Compound	Symmetry	Case	Method	Remark	Result	measured
Ti4Co3IrGe4	Pm	-	DFT-r2SCAN	-	atomic volume 14 Å3/atom	-
Pu₂Pd₂In	P4/mbm	-	DFT-PBEsol	not the ground state	a-axis lattice constant 7.430 Å; lattice parameter c 3.910 Å; calculated density 12.55 g/cc; mean NN distance 2.821 Å; shortest interatomic distance 2.750 Å	-
Pt₃CdO₆	Cmmm	Ga_Cd, 1 in 4	DFT-r2SCAN	-	a-axis lattice constant 7.145 Å; lattice parameter b 10.07 Å; lattice parameter c 3.242 Å; mean dopant–neighbour distance over the 8 closest atoms 2.259 Å; relative variation of the volume per atom -0.690 %	-
KTaO3	Pm-3m	-	DFT-PBEsol	-	Voigt–Reuss–Hill shear modulus 128.4 GPa; E_VRH 318.0 GPa; stiffness matrix element C11 455.6 GPa; stiffness matrix element C12 75.89 GPa; stiffness matrix element C44 98.37 GPa; VRH Poisson's ratio 0.238	shear modulus = 124 GPa, Young's modulus = 316 GPa, C11 = 431 GPa (cubic, single crystal, 298 K), C12 = 103 GPa (cubic, single crystal, 298 K), C44 = 109 GPa (at room temperature), Poisson's ratio = 0.27
BaCdS₂	Pnma	neutral v_Ba, 32-atom cell	DFT-PBEsol	-	average outward relaxation of the first-neighbor shell around the defect 0.104 Å; maximum atomic displacement in the host lattice 0.401 Å	-
CsLiFeS₂	Cmme	P_S, 1 in 12	DFT-HSE06	doubtful: the cells may be in different spin or electronic states, so their differences needn't come from the stated change	calculated largest energy gap near the Fermi level 1.250 eV	-
NbMnRu₂	P4/mmm	neutral Ru_Nb, 32-atom cell	DFT-r2SCAN	-	average DOS within approximately ±0.4 eV of the Fermi level 0.625 states/eV per atom; spin polarization P close to the Fermi level 51.36 %; net spin magnetisation per cell 34.44 μ_B; maximum spin magnetic moment on a single atom 3.782 μ_B	-
YSI	-	Cl_S in a sheet, 1 in 12	DFT-HSE06	-	calculated largest energy gap near the Fermi level 3.449 eV; calculated occupied-unoccupied gap 0.000 eV	-
W₂S₂SeTe	Cm	freestanding sheet, 1 layer	r2SCAN+D3(BJ)	doubtful	electron affinity χ 4.0 eV	-
Pt₆AuGa	P4/mmm	Hg_Au, 1 in 4	DFT-HSE06	doubtful: it includes the strain energy of another functional's geometry	substitutional energy -0.4 eV	-
Fe₂Co₂Ge	R3̄m	(0001) surface plane, 8.2 Å film	DFT (LDA)	-	average DOS within approximately ±0.2 eV of the Fermi level 0.586 states/eV per atom; spin polarization P close to the Fermi level -32.68 %; maximum spin magnetic moment on a single atom 2.807 μ_B	-
Cs₃RbF₈	Immm	-	r2SCAN+SOC	-	average DOS within approximately ±0.4 eV of the Fermi level 0.621 states/eV per atom; mixing energy relative to CsF₂ and RbF₂ in the I4/mmm structure 4.539 meV atom⁻¹	-
Fe₄CoPdNi₂	Pm	neutral v_Ni (site 4 of 4), 48-atom cell, from the pure elements	DFT-PBEsol	-	E_f 1.6 eV	-
PdNiCuSn	I-4m2	Bi substituting for Sn, 1 in 8	DFT-r2SCAN	-	average DOS within approximately ±0.4 eV of the Fermi level 0.453 states/eV per atom	-
ScSbSe2Te	P1	neutral Sc vacancy (next to 3 Se and 3 Te), 30-atom cell	r2SCAN+D3(BJ)	-	average outward relaxation of the first-neighbor shell around the defect 0.255 Å; maximum atomic displacement in the host lattice 0.894 Å	-
Co3Se4O10Cl2	C2/m	In substituting for Co (site 1 of 2), 1 in 6	r2SCAN+rVV10	doubtful: it includes the strain energy of another functional's geometry	substitutional energy -0.2 eV	-
ScPd5Al4	P4/mmm	Lu substituting for Sc, 1 in 4	DFT-PBEsol	-	substitutional energy 0.2 eV	-
Pt₂Cu₅	C2/c	-	DFT-r2SCAN	-	atomic volume 13 Å3/atom	-
Sc2Zr2O7	C2/m	(010) surface, 13.3 Å film	HLE17	-	valence band maximum below the vacuum level 8.3 eV	-
Ti₃SiCN	P3̄m1	O_C, 1 in 8	DFT-r2SCAN	-	average DOS within approximately ±0.4 eV of the Fermi level 0.354 states/eV per atom	-
La₄HfAs₅	I4	-	PET-OMat-S (machine-learned potential)	-	atomic volume 27 Å3/atom	-
LaTi₂Ga₄	-	(100)-cut slab, about 14 Å thick (on the ordered crystal's own axes), with Al for the outermost Ga	DFT-HSE06	-	workfunction 4.3 eV	-
Hf4C2SbTe	P-6m2	Mo substituting for Sb, 1 in 4	DFT-HSE06	-	substitutional energy 2.8 eV	-
VMoMnFeAl	R3m	(112̄0) surface plane, 8.1 Å film	DFT-HSE06	-	average DOS within approximately ±0.2 eV of the Fermi level 0.549 states/eV per atom	-